With DFT (PBE), we obtain for ordered W$_{0.75}$Mo$_{0.25}$O$_3$ (Pmm2) (-1.5% biaxial strain in the (001) plane) (remark: doubtful) a conduction-band effective mass of 0.25 mₑ. Calculations on CdHgSe2 (P-4m2) with Stillinger-Weber (force field) yield a volume of 27.9 Å^3/atom. With PET-OMat-S (machine-learned potential), we obtain for a nanosheet of NiClI a wavenumber of the lowest-lying optical phonon at the Brillouin zone centre (negative if imaginary) of 105.2 cm-1. Calculations on NbHf$_3$O$_8$ (Pmm2) (-0.75% uniaxial strain along [001]) with DFT (PBE) yield a d$_{max}$ from Nb to its first coordination shell of 2.045 Å and a mean lateral strain ε$_{lat}$ of 0.074 %. With DFT (PBEsol), we obtain for cubic Y$_2$O$_3$ (Ia$\bar{3}$) a volume of 14.6 Å^3/atom. In the lab, it shows a volume of 15.07 Å³/atom (298 K, diffraction). Calculations on TaLi$_7$O$_6$ (R3) (+1% biaxial strain in the (0001) plane) with DFT (PBE) (remark: doubtful) yield a conduction-band effective mass of 2.56 mₑ. With DFT (PBE), we obtain for ZnSnO3 (C2/m) (+3% uniaxial strain along [001]) a unit cell dimension a of 12.90 Å, a b-axis lattice constant of 3.271 Å, a unit-cell parameter c of 6.360 Å, a crystallographic density D$_x$ of 5.955 g cm⁻³, a mean nearest-neighbour (NN) spacing of 1.995 Å and a shortest O–X distance (X in the first shell) of 1.938 Å. With DFT (PBE), we obtain for In$_3$Lu (Pm$\bar{3}$m) (remark: without LO-TO splitting) a highest phonon wavenumber at q = 0 (without LO–TO splitting) of 135 cm-1. Calculations on chalcopyrite ZnGeAs2 (I-42d) with DFT (PBE) yield a unit cell dimension a of 5.755 Å, a unit-cell parameter c of 11.37 Å, a crystallographic density D$_x$ of 5.078 g cm⁻³, a mean nearest-neighbour (NN) spacing of 2.482 Å, a shortest As–X distance (X in the first shell) of 2.481 Å and a d$_{max}$ from As to its first coordination shell of 2.482 Å. In the lab, it shows a = 5.672, c = 11.153 Å (chalcopyrite, 298 K) and a density of 5.32 g/cm³ (chalcopyrite). With HSE06 hybrid DFT, we obtain for a nanosheet of PbFI (+0.75% biaxial strain in its plane) a VBM depth below vacuum of 7.25 eV. Calculations on γ-Ni with DFT-LDA yield a net magnetic moment μ of 0.60 μ_B/atom. When Ni (Fm-3m) is measured, the saturation moment per atom is 0.606 μB (extrapolated to 0 K). Calculations on Ni$_2$PtPd (P4mm) with WC yield a net magnetic moment μ of 0.50 μ_B/atom. Calculations on a nanosheet of WSSe (+1% uniaxial strain in its plane, at right angles to a shortest lattice vector) with GFN1-xTB (tight binding) yield a conduction-band effective mass of 0.44 mₑ. Calculations on antifluorite PbMg$_2$ with DFT (PBEsol) yield a G$_{Hill}$ of 22.60 GPa, a VRH Young's modulus of 56.76 GPa, an elastic stiffness coefficient c$_{11}$ of 64.84 GPa, an elastic stiffness coefficient c$_{12}$ of 25.70 GPa, an elastic stiffness coefficient c$_{44}$ of 24.88 GPa and a Poisson's ratio from the Hill-averaged bulk and shear moduli of 0.256. Experiment gives it a shear modulus of 28.3 GPa, a Young's modulus of 68.2 GPa, a C11 of 71.7 GPa, a C12 of 22.1 GPa, a C44 of 30.9 GPa and a Poisson's ratio of 0.21. Calculations on ZnGeN2 (P-6m2) (on the lattice of ZnSiN2) with DFT (PBEsol) yield a density of electronic states g(E) within roughly 0.2 eV on either side of the Fermi level of 0.148 states/eV per atom. With PET-OMat-S (machine-learned potential), we obtain for Al$_2$GaP$_2$As (P3m1) a formation energy of -0.52 eV atom⁻¹.